Compound & Symmetry & Case & Functional & Volume [Å³ per atom] & experiment \\
\hline
Sc4Au6LiCu & I4mm, no. 107 & - & r²SCAN & 17.8 & - \\
CsNdO2 & R-3m, no. 166 & - & GGA-PBEsol & 19.1 & CsNdO2 (P63/mmc): volume 20.03 Å³/atom (diffraction) \\
YbNi4Cd & F-43m, no. 216 & biaxially strained by -3% in the (111) plane & GGA-PBEsol & 13.1 & - \\
Sn2Si8GeC & Cm, no. 8 & - & PET-OMat-S (machine-learned potential) & 21.0 & - \\
GeSi8C & R3m, no. 160 & under 8 GPa & HSE & 17.1 & - \\
NiZrF6 & Fm-3m, no. 225 & biaxially strained by -0.75% in the (001) plane & HSE & 15.9 & - \\
Nd2PtCu & Amm2, no. 38 & - & PET-OMat-S (machine-learned potential) & 24.2 & - \\
Ba4H4At3Br & I4mm, no. 107 & - & r²SCAN & 30.1 & - \\
In3Al2As2Sb3 & Imm2, no. 44 & - & r²SCAN & 30.1 & - \\
Be3Zn2SeTe4 & R3m & -0.75% uniaxial strain along [11-20] & r²SCAN & 23.7 & - \\
HfSnPtSe6 & R3, no. 146 & biaxially strained by +1.2% in the (0001) plane & r2SCAN+D3(BJ) & 25.1 & - \\
CuCoO2 delafossite & - & - & PET-OMAD-S (machine-learned potential) & 9.6 & volume 10.05 Å³/atom (diffraction) \\